compound, space group, system, method, remark, result, experiment
Pb₄MnSe₂Te₃, I4mm, -, PBEsol, not the ground state; doubtful: the gap is so narrow that the bands may be crossed or inverted, calculated electronic band gap 0.11 eV, -
Ta-Pd compound TaPd₇, I4/mmm, (110)-plane biaxial strain: +3%, optB86b-vdW, -, mean density of states in a window of roughly ±0.2 eV centred on E_F 0.493 states/eV per atom, -
silver tin antimonide (Ag₈Sn₂Sb), C2/m, -, MS0, doubtful: it includes the strain energy of another functional's geometry, ΔE_f 0.05 eV per atom, -
Hg3RbNa2BiAs, P3m1, -, HSE06, doubtful: it includes the strain energy of another functional's geometry, ΔE_f -0.20 eV per atom, -
A15 Mo₃Ge, -, -, PBEsol, -, average volume per atom 14.8 Å^3/atom, -
Fe-Cu-Al compound FeCuAl, P4/nmm, parallel magnetic moments, SCAN+rVV10, -, net spin moment 0.73 μ_B/atom, -
Ta-Mo-Ni-Co compound TaMo₃Ni₂Co₂, Fmm2, -, HSE12s, -, calculated electronic band gap 0.00 eV, -
BaRhO₆I, P312, -, PBEsol, -, static dielectric constant κ 11.1, -
LuYAsSb, R3m, -, r²SCAN+D3(BJ), -, average volume per atom 25.8 Å^3/atom, -
aluminum telluride (Al₂Te₃), I4₁md, uniaxial strain ∥ [110]: +2.4%, revPBE0, -, calculated electronic band gap 3.14 eV, unstrained Al2Te3 (phase not stated): band gap = 2.5 eV
Ga₄As₃Bi, P-43m, -, GFN1-xTB (tight binding), -, K_0 48 GPa, -
Pd-Pb compound Pd₇Pb, Fm-3m, keeping the Ag₇Pb lattice, r²SCAN+rVV10, -, mean density of states in a window of roughly ±0.2 eV centred on E_F 1.455 states/eV per atom, -
C22H19NOSe, P1, at 1 GPa, HSE06+D3(BJ), -, average volume per atom 9.4 Å^3/atom, "C22H19NOSe (P1) at ambient pressure: volume = 10.32 Å³/atom (100 K, diffraction)"
o-HfO₂, Pca2₁, "[001] axis strained by -2.25%, remaining dimensions unchanged", r2SCAN, -, m_h* (harmonic average over directions) 2.007 m_e; longitudinal stress in uniaxial tension (+) or compression (−) -9.152 GPa, -
InGaSTe, Ima2, at a pressure of 4.5 GPa, HSE06, -, cell length a 6.631 angstrom; theoretical density 5.933 g/cc; nearest-neighbor distance averaged over all atoms 2.721 angstrom, -
gold cadmium antimonide (AuCdSb), P2₁3, -, PET-MAD-S 1.6 (machine-learned potential), -, elastic constant C11 60.03 GPa; elastic constant C12 65.76 GPa; elastic constant C44 9.19 GPa, -
Ba4HgPb2, R-3m, -, PBEsol, -, average volume per atom 41.4 Å^3/atom, -
SrAg2SnS3Se, P1, -0.75% uniaxial strain along [010], r2SCAN, -, calculated minimum vertical band gap 1.045 eV, -
cesium zinc phosphide (CsZnP), P-6m2, -, BEEF-vdW, -, lowest ω_opt(Γ) (< 0 if imaginary) 65.98 cm^-1, -
Cr₄GeC₂As, P-6m2, -, AM05, -, net spin moment 0.59 μ_B/atom, -
Y₃SiN, Cmcm, -, MS-B86bl, -, mean density of states in a window of roughly ±0.2 eV centred on E_F 0.854 states/eV per atom, -
yttrium nickel silicide (Y₂Ni₂Si), Immm, -, MACE-MPA-0 (machine-learned potential), without LO-TO splitting, ω_max(Γ) 285 cm^-1, -
LiBSe₂, I-42d, -, PBEsol, without LO-TO splitting, ω_max(Γ) 614 cm^-1, -
cobalt boride (Co₃B₂), P4/mbm, at a pressure of 6 GPa, r2SCAN, -, mean density of states in a window of roughly ±0.2 eV centred on E_F 0.844 states/eV per atom; spin polarization ratio near the Fermi energy -29.94 %; largest local spin magnetic moment μ_spin 0.953 μB, -
Mn-Au-Cu compound MnAuCu, I4mm, -, PBEsol, -, average volume per atom 14.1 Å^3/atom, -
Y-Zn-Ga compound YZnGa, Imm2, uniaxial strain ∥ [001]: -3%, CHGNet 0.3.0 (machine-learned potential), -, average volume per atom 20.2 Å^3/atom, -
aluminum nitride (AlN), R3m, -, r2SCAN, -, m_e* 0.46 m_e, -
Ag-Au-In compound AgAuIn₄, P-6m2, -, MACE-MPA-0 (machine-learned potential), -, average volume per atom 23.9 Å^3/atom, -
HgGaAlSe₃Te, P1, -, r2SCAN, -, Hill shear modulus 19.70 GPa; E_VRH 49.99 GPa; Poisson's ratio (Voigt–Reuss–Hill average) 0.269; longitudinal sound velocity v_l (polycrystalline) 3.328 km/s; polycrystalline transverse sound velocity 1.871 km/s, -
nickel silver selenide (Ni₄AgSe₈), F-43m, "[111] axis strained by +2.4%, remaining dimensions unchanged", r²SCAN+rVV10, -, mean density of states in a window of roughly ±0.4 eV centred on E_F 0.552 states/eV per atom; energy relative to the unstrained structure 3.481 meV atom⁻¹; longitudinal stress in uniaxial tension (+) or compression (−) 2.343 GPa, -
Fe-Pt-Mn compound Fe₅Pt₄Mn, Pmmm, -, MACE-MPA-0 (machine-learned potential), without LO-TO splitting, ω_max(Γ) 208 cm^-1, -
Heusler Ni₂MnIn, -, -, PBEsol, -, net spin moment 1.03 μ_B/atom, "saturation moment per atom = 1.11 μB (L21, spontaneous magnetisation at 4.2 or 5 K)"